Simulation summary

Q: What does vdW-DF give for a sheet of alpha-SnO [P4/nmm] (1 layer)?
A: The ionisation energy is 5.05 eV.
In experiments on SnO (P4/nmm), the ionisation energy is 4.65 eV (film, p-type, measured in air, photoelectron spectroscopy in air).

Q: What does HSE06@PBE give for a (010)-oriented GaAl₃S₆ surface [Cm] (film 7.2 angstroms in thickness)?
A: The ionisation energy is 6.57 eV.

Q: What does PBEsol give for a (010)-oriented Mg₄Se₃Te surface [Cm] (film 10.8 angstroms in thickness)?
A: The ionisation energy is 6.03 eV.

Q: What does RPBE give for the (110) surface of TiO2(B) [C2/m] (3.6 Å film)?
A: The ionisation energy is 7.23 eV.
Measurements on TiO2 (P42/mnm) find an ionisation energy of 8.2 eV ((110) face).

Task: estimate the HSE06@PBE result for a 2D sheet of orthorhombic germanium(II) selenide (4-layer).
Answer: ionisation energy 4.79 eV
In the lab, GeSe (orthorhombic (GeS-type, Pnma)) shows an ionisation energy of 5.47 eV (photoemission).

Q: What does HSE06@PBE give for the (001) surface of CsAlBr4 [Pnma] (10.3 Å film)?
A: The ionisation energy is 7.85 eV.

Task: estimate the r²SCAN result for the (11-20) surface of wurtzite CdSe [P63mc] (4.3 Å film).
Answer: ionisation energy 6.17 eV
As measured, CdSe (wurtzite, P63mc) has an ionisation energy of 6.62 eV (photothreshold).

Task: estimate the PBE result for a (010)-oriented GeSi₂N₄ surface [P2₁/m] (film 6.0 angstroms in thickness).
Answer: ionisation energy 6.17 eV

Task: estimate the revPBE result for a (112̄0)-oriented InVC₂ surface [R3m] (film 6.8 angstroms in thickness).
Answer: ionisation energy 3.86 eV

Q: What does PBEsol give for a (112̄0)-oriented SrZn₂Sb₂ surface [P3̄m1] (film 6.8 angstroms in thickness)?
A: The ionisation energy is 3.86 eV.

Task: estimate the PBE result for the (101) surface of Sc2BiO4Br [P4/mmm] (10.8 Å film).
Answer: ionisation energy 5.51 eV

Q: What does r²SCAN give for a (010)-oriented orthorhombic disilver sulfate surface (film 14.2 angstroms in thickness)?
A: The ionisation energy is 6.34 eV.

Task: estimate the WC result for a (110)-oriented zinc-blende gallium monophosphide surface (film 11.7 angstroms in thickness).
Answer: ionisation energy 5.32 eV
Experimentally, it has an ionisation energy of 6.01 eV ((110) face).

Q: What does HSE06@PBE give for a (111)-oriented cubic dirubidium sulfide surface (film 9.0 angstroms in thickness)?
A: The ionisation energy is 3.65 eV.

Q: What does LDA give for the (100) surface of Sr2MgWO6 [I4/m] (8.3 Å film)?
A: The ionisation energy is 5.36 eV.

Task: estimate the optB88-vdW result for a thin film exposing the (010) face of HfSnO₄ (thickness ≈ 7 Å, indexed as {100} in the underlying tetragonal cell).
Answer: ionisation energy 8.10 eV

Q: What does HSE06 give for a (112̄0)-oriented Pb₂SSe surface [P3m1] (film 4.2 angstroms in thickness)?
A: The ionisation energy is 5.13 eV.

Task: estimate the PW91 result for the (100) surface of BiTaTe4 [Pmn21] (3.9 Å film).
Answer: ionisation energy 5.25 eV

Task: estimate the r²SCAN result for a 2D sheet of WMoO₆ [Pm] (2-layer) (remark: doubtful).
Answer: ionisation energy 7.99 eV

Q: What does optB88-vdW give for the (11-20) surface of TlBiSeTe [R3m] (6.6 Å film)?
A: The ionisation energy is 4.50 eV.

Q: What does PBE+D3 give for a 2D sheet of BiSbSeTe₂?
A: The ionisation energy is 5.08 eV.

Task: estimate the PBE result for a (001)-oriented Ir₂SbAsS₂ surface [P2₁] (film 17.7 angstroms in thickness).
Answer: ionisation energy 4.95 eV

Q: What does PBE give for a (010)-oriented Ga₅P₄As surface [Cm] (film 3.9 angstroms in thickness)?
A: The ionisation energy is 5.52 eV.

Q: What does r²SCAN give for the (010) surface of In2GaAl3P3As3 [Cm] (12.1 Å film)?
A: The ionisation energy is 5.49 eV.